With B3LYP, we obtain for InNbO4 (space group P2/c) a volume per atom of 12.4 Å³/atom. Experiment gives InNbO4 (P2/c) a volume of 11.96 Å³/atom (diffraction). Calculations on zinc-blende InP with AM05 yield a polycrystalline shear modulus G of 33.3 GPa, an effective isotropic Young modulus Y of 85.2 GPa, a Poisson coefficient ν in the isotropic approximation of 0.281, a stiffness matrix element C11 of 93.8 GPa, a stiffness matrix element C12 of 50.5 GPa and a stiffness matrix element C13 of 50.5 GPa. Measurements on InP (F-43m) find a shear modulus of 33 GPa, a Young's modulus of 95 GPa (polycrystal), a Poisson's ratio of 0.292 (isotropic average of measured elastic constants), a C11 of 101.1 GPa (zincblende, 300 K) and a C12 of 57.6 GPa (cubic ZnS structure). Calculations on In4Se3 (space group Pnnm) with PBE0 yield a calculated lowest direct bandgap of 1.42 eV. Experimentally, In4Se3 (Pnnm) has a band gap of 0.62 eV (optical measurement). Calculations on CeK2O8P2 (space group I41/amd, tetragonal) with rev-vdW-DF2 yield a lattice parameter a of 6.884 angstrom and a cell parameter along the c axis of 17.735 angstrom. In experiments on CeK2O8P2 (I41/amd), a = 7.032, c = 16.68 Å (diffraction). Calculations on Cu3Au-type Au3Pd with optB88-vdW yield a lattice parameter a of 4.103 angstrom. With revTPSS, we obtain for C15 HfZn2 a volume per atom of 15.7 Å³/atom. Measurements on it find a volume of 16.34 Å³/atom (diffraction). With PBE+D3, we obtain for Rb2ZrF6 (space group P-3m1) (remark: the highest of several in any direction) a zone-centre longitudinal optic mode frequency of 562 1/cm. With AM05, we obtain for tetragonal Heusler FeRh2Sn a net magnetization of 0.94 Bohr magnetons per atom. In the lab, FeRh2Sn (I4/mmm) shows a saturation moment per atom of 0.925 μB.